First-principles data

Crystal, Space group, Case, measured, Theory, Remark, Result
WMo3S8, "Imm2, orthorhombic", +1.5% (010) biaxial strain, -, PBE+D3(BJ), -, lattice constant a 3.197 Å; lattice constant b 24.05 Å; lattice constant c 5.538 Å; density 5.680 g/cm³; mean distance to the nearest neighbour 2.410 Å; shortest distance from Mo to its first shell of neighbours 2.410 Å
NbWMo2Se8, "Pmm2, orthorhombic", -, -, GFN1-xTB (tight binding), -, bulk modulus 50 GPa
BiSb3S2Te4, "R3m, rhombohedral", "biaxially strained by +2.4% in the (001) plane, cell otherwise fixed", -, HSE06, doubtful: the gap is so narrow that the bands may be crossed or inverted, theoretical band gap 0.12 eV
Al6N5As, "R32, rhombohedral", at 4.5 gigapascals, -, GLLB-SC, -, theoretical smallest direct gap 1.851 eV
MnTiS2Br2, "Pmm2, orthorhombic", -, -, rev-vdW-DF2, -, energy of formation -1.16 eV/atom
K3CoZn2F9, "C2/m, monoclinic", -, -, PBE+U, -, net moment 0.20 μB/atom
Cd2STe, "P4/mmm, tetragonal", -, -, PBE, -, volume 24.9 Å³/atom
TiZrS4, "P-6m2, hexagonal", cell parameters taken from TiMoS4, -, rev-vdW-DF2, -, theoretical band gap 0.00 eV
Cd5S2Se2Te, "I-4m2, tetragonal", -, -, optB88-vdW, -, volume 29.3 Å³/atom
Sb, "Cmce, orthorhombic", -, -, PBE+D3(BJ), -, density of states within about 0.4 eV of the Fermi level 0.263 states/eV per atom
Ti2N2O, Imm2, on the lattice of Ge2N2O, -, PBEsol, -, theoretical smallest direct gap 2.072 eV
Hf3TiS8, "I-42m, tetragonal", -, -, CHGNet 0.3.0 (machine-learned potential), -, volume 19.8 Å³/atom
LiCuBr2, P-4m2, -, -, PBE+D3(BJ), -, density 4.369 g/cm³; mean distance to the nearest neighbour 2.483 Å; lattice constant a 4.127 Å; lattice constant c 5.139 Å; mean distance from the Li site to its 8 nearest neighbours 2.701 Å
BaAl2HfO6, P4/mmm, at 7.5 GPa, -, r2SCAN, -, mean electron mass 0.56 m_e
NbZrO4, P-4m2, +2.4% biaxial strain in the (001) plane, -, PBE, -, volume 11.6 Å³/atom
Ni8CN, "P4/mmm, tetragonal", -, -, PBEsol, -, energy of formation 0.11 eV/atom
TiAl3, "Pmm2, orthorhombic", -, "TiAl3 (I4/mmm): Young's modulus = 217 GPa; TiAl3 (tI8, I4/mmm): shear modulus = 93 GPa (polycrystal, average of single-crystal constants); TiAl3 (I4/mmm): Poisson's ratio = 0.16 (single crystal)", r2SCAN, -, density of states within about 0.2 eV of the Fermi level 0.608 states/eV per atom; shear modulus (Hill average) 69.29 GPa; Young's modulus (Hill average) 171.4 GPa; energy relative to the I4/mmm structure 173.8 meV/atom; Poisson's ratio (Hill average) 0.237; longitudinal speed of sound in a polycrystal 7.745 km/s
KBaSnNbO6, F-43m, -, -, r2SCAN, doubtful, hole mass (harmonic mean over directions) 1.363 m_e
SrGeO2, -, 2D sheet, -, HSE06, -, electron affinity 0.97 eV
In6AsSb5, "P-4m2, tetragonal", -, -, PET-OMat-S (machine-learned potential), -, shear modulus (Hill average) 18.14 GPa; Young's modulus (Hill average) 47.28 GPa; elastic constant C11 68.65 GPa; elastic constant C12 20.59 GPa; elastic constant C13 31.65 GPa; elastic constant C33 55.12 GPa
ZrSiC2, "P3m1, trigonal", -, -, PBEsol, -, energy of formation -0.04 eV/atom
pyrochlore Lu2Ti2O7, -, at 4 gigapascals, -, HSE03, -, theoretical band gap 3.98 eV
LaTe2I2, -, "2D sheet, cell parameters taken from HfTe2I2", -, PBEsol, -, ionization energy 5.34 eV
B1 ZnO, -, -, "ZnO (P63mc): band gap = 3.37 eV (powder, 10 K, photoluminescence)", PBE+D2, -, theoretical band gap 0.92 eV